Compound, Symmetry, Case, Method, Remark, Result, experiment
orthorhombic copper germanate, -, "Fe-for-Ge substitution, 1 out of 6", r2SCAN+rVV10, not the ground state, calculated widest gap near the Fermi level 0.490 eV; calculated gap between filled and empty levels 0.000 eV, "undoped CuGeO3 (orthorhombic chain germanate, Pmma): band gap = 3.5 eV (optical absorption)"
Ge5Si2, Cm, "As-for-Si substitution (site 3 of 4), 1 out of 12", r2SCAN meta-GGA, -, lattice constant a 6.882 Å; lattice constant b 3.973 Å; lattice constant c 22.70 Å; mean distance from the doped site to its 4 nearest neighbours 2.490 Å; change in volume per atom 0.437 %, -
ordered Si0.5Ge0.375Sn0.125, Cmm2, "B-for-Si substitution (next to 1 Ge, 2 Si and 1 Sn), 1 out of 16", r2SCAN meta-GGA, doubtful, substitution energy 0.72 eV, -
A15 V3Pt, Pm-3n, "Co substituting for Pt, 1 in 8", DFT (PBEsol), -, substitution energy 0.97 eV, -